Calculated properties

Within GGA-PBEsol, a neutral Al-on-Zn antisite in Ca4ZnAl (P4/mmm) (24-atom cell, from the pure elements) (remark: doubtful) is found to have an E_f of 0.09 eV.
VAlO3(100) surface (P21/m) (4.9 Å film) was studied in vdW-DF2 (remark: not the ground state), where its maximum spin magnetic moment on a single atom equals 1.748 Bohr magnetons.
β-Mn-type Mo3Al2C was studied in HSE, where its electronic DOS in a window of about ±0.4 eV centered on the Fermi energy equals 0.500 states/eV per atom.
Ca2Ir2GaAl(001) surface (C2/c) (6.2 Å film) was studied in r²SCAN+D3(BJ)+SOC, where its electronic DOS in a window of about ±0.2 eV centered on the Fermi energy equals 0.478 states/eV per atom.
Within HSE, the (100) surface of BaCu8P4 (P-1) (5.0 Å film) is found to have an E_vac − EF of 4.88 eV.
TiRu3Al2 (P4/mmm) was studied in SevenNet-l3i5 (machine-learned potential), where its K0 equals 234 GPa.
Na5CuO2S (P4/mmm) was studied in r²SCAN, where its cell length a equals 4.511 Å and its lattice parameter c equals 8.108 Å. Experimentally, Na5CuO2S (P4/mmm) has a = 4.55, c = 8.192 Å (diffraction).
Within r²SCAN, SrNiGa3(100) surface (I4mm) (6.4 Å film) is found to have a calculated bandgap of 0.00 eV.
Within DFT-LDA, a neutral Nb-on-Al antisite in Nb2V3Al (R-3m) (24-atom cell) is found to have an electronic DOS in a window of about ±0.4 eV centered on the Fermi energy of 1.058 states/eV per atom.
Within PBEsol+SOC, GdRu2B2(010) surface (Fddd) (4.4 Å film) is found to have a net spin moment of 1.40 μB/atom.
Ca2Au2Zn (P4/mbm) was studied in HSE, where its calculated bandgap equals 0.00 eV.
Within r²SCAN, Gd2S3-type yttrium oxide(001) surface (19.2 Å film) is found to have an electron affinity (EA) of 1.29 eV. Measurements on Y2O3 (Ia-3) find an electron affinity of 1.84 eV.